## BiGeTe3 in R-3, temperature: 300
r²SCAN+rVV10 results
κ$_{L}$ along the highest-κ direction at 300 K (r2SCAN, BTE): 2.67 W/m-K
isotopically pure average lattice thermal conductivity at 300 K (r2SCAN, BTE): 2.07 W/m-K
four-phonon scattering rate of heat-carrying phonons normalized to their total rate at 300 K (Boltzmann equation, r2SCAN functional): 8.7 %
phonon mean-free-path at a normalised accumulated thermal conductivity of 0.5 at 300 K (Peierls–Boltzmann equation, r²SCAN): 49.9 nm
aa component of the lattice thermal conductivity tensor at 300 K (BTE with r2SCAN force constants): 2.67 W/m-K
r2SCAN lattice thermal conductivity κ$_{L}$ in the b direction at 300 K from the phonon Boltzmann equation: 2.67 W/m-K

## ordered InSb$_{0.5}$As$_{0.5}$ in No. 115
HSEsol results
calculated band gap E$_{g}$: 0.14 eV
measured: InSb0.5As0.5 (alloy, zinc blende, F-43m): band gap 0.11 eV (film, 5 K, magneto-infrared transmission)

## PrLiAs in No. 129
DFT (r2SCAN) results
formation energy from the elements: -1.19 eV atom⁻¹

## CdBaF$_{4}$ in No. 36
hybrid DFT (HSE06) results
calculated band gap E$_{g}$: 5.98 eV

## AlCdSbTe in No. 160
hybrid DFT (HSE06) results
calculated band gap E$_{g}$: 1.78 eV

## ZnHf$_{2}$ in No. 139
linear response in r²SCAN results
electron-phonon coupling constant λ: 0.46

## Be2Si2Sb3P in C2
PBEsol, with HSE06's band energies results
electron momentum relaxation time: 170 fs
best-axis electron mobility from a full-matrix-element calculation: 1000 cm²/(V s)
magnitude of the Seebeck coefficient at an electron concentration of 10¹⁸ cm⁻³ in that model: 330 μV/K
m*$_{DOS}$ (electrons, HSE06 bands): 0.44 mₑ
acoustic scattering fraction of the p-type resistivity ρ$_{ac}$/ρ (nearest 5%): 10 %
τ$_{m}$ (holes): 260 fs

## ordered CuIn$_{0.5}$Al$_{0.5}$Se$_{0.5}$S$_{1.5}$ in No. 1
DFT (r2SCAN) results
calculated density: 4.49 g/cm3
ΔE vs. competing phases: 25 meV/atom
cohesive energy: 3.91 eV atom⁻¹

## HgBaO$_{2}$ in No. 166
r²SCAN+rVV10 results
volume: 23.4 A^3/atom
measured: HgBaO2 (P6322): volume 20.59 Å³/atom (diffraction)

## CaIn2F8 in C2/m
BSE on r²SCAN results
linear dichroism at the F 1s absorption edge: 2.25 Mb
BSE core-exciton binding energy of the first F K-edge peak: 1.3 eV

## GaMnCuSe$_{3}$ in No. 8
hybrid DFT (HSE06) results
calculated smallest direct band-gap energy E$_{g}$,dir: 1.43 eV
calculated E$_{g}$^SOC: 1.43 eV

## GaTi$_{2}$Si$_{3}$ in No. 38
DFT (r2SCAN) results
transport spin polarization (negative if minority spins dominate): 0.00 %
minimum plasma energy ħω_p over all directions: 2.70 eV
largest principal value of the plasma frequency tensor: 4.52 eV
resistivity–mean free path product: 21.2 10⁻¹⁶ Ω m²
ρλ along the best axis: 14.4 10⁻¹⁶ Ω m²
resistivity–mean free path product along the least favorable axis: 29.5 10⁻¹⁶ Ω m²

## Pt$_{8}$PdTc$_{2}$ in No. 12, element: Pt
PBEsol, harmonic results
lowest Γ-point optical phonon frequency (PBEsol, negative if imaginary): 90 cm-1
highest Γ-point phonon frequency without LO-TO splitting (PBEsol): 226 cm-1
min ω$_{ph}$(q) over cell-doubling q (PBEsol, < 0 if imaginary): 48 cm-1
most negative phonon frequency (PBEsol, 0 if no imaginary modes): 0 cm-1
maximum phonon frequency (PBEsol): 229 cm-1
PBEsol mean phonon frequency ⟨ω⟩: 143 cm-1

## ordered MgSe$_{0.2}$S$_{0.8}$ in No. 87
r²SCAN+rVV10 results
shear modulus G: 56 GPa
modulus of elasticity in tension: 136 GPa

## HfSrN$_{2}$ in No. 129
DFT (r2SCAN) results
calculated smallest direct band-gap energy E$_{g}$,dir: 1.98 eV

## NiNb$_{4}$Ge in No. 97, (1 0 3) facet, spin polarisation off
DFT (r2SCAN) results
surface energy γ: 2.58 J/m2

## pyrophanite (manganese(II) titanate) in No. 148
DFT (r2SCAN) results
shear modulus G: 68 GPa
modulus of elasticity in tension: 182 GPa

## Mg2TeSe in R3m, temperature: 300, mass of: Mg, mass: 65.4
Boltzmann equation in r²SCAN+rVV10, with Mg's mass set to 65.4 results
average lattice thermal conductivity at 300 K (BTE, r2SCAN) with the atomic mass of one element changed: 9.00 W/m-K
maximum directional κ$_{L}$ at 300 K from the r2SCAN phonon Boltzmann transport equation with one element's mass modified: 9.57 W/m-K
r2SCAN BTE phonon thermal conductivity κ$_{ph}$ in the direction of poorest heat conduction at 300 K, with one element assigned a different mass: 7.87 W/m-K
κ$_{L}$,max/κ$_{L}$,min at 300 K (r²SCAN, BTE, mass of one element modified): 1.22
isotopically pure average lattice thermal conductivity at 300 K (r2SCAN, BTE, one element's mass changed): 9.38 W/m-K
mean relative phonon linewidth at 300 K (BTE, r2SCAN, one element's mass changed): 0.97 %

## Al$_{6}$Ni$_{5}$ in No. 71
DFT (r2SCAN) results
shear modulus G: 83 GPa
modulus of elasticity in tension: 213 GPa

## manganese orthotellurate in No. 148
r²SCAN+U results
shear modulus G: 51 GPa
modulus of elasticity in tension: 136 GPa

## PdTi2Se4 in C2/m
r²SCAN+rVV10 results
formation energy from the elements: -1.11 eV atom⁻¹

## GdFe$_2$Ge$_2$(001) surface in I4/mmm, #139
DFT (r2SCAN) results
surface energy γ: 1.62 J/m2

## Rh$_{3}$Y$_{2}$La$_{2}$ in No. 199
DFT (r2SCAN) results
shear modulus G: 25 GPa
modulus of elasticity in tension: 66 GPa

## Mg4Te3Se in P-43m, temperature: 300, bands: hse06, carriers: electrons, doping: 19
strained cells' levels (r²SCAN, without spin-orbit coupling) results
electron DP constant: 1.1 eV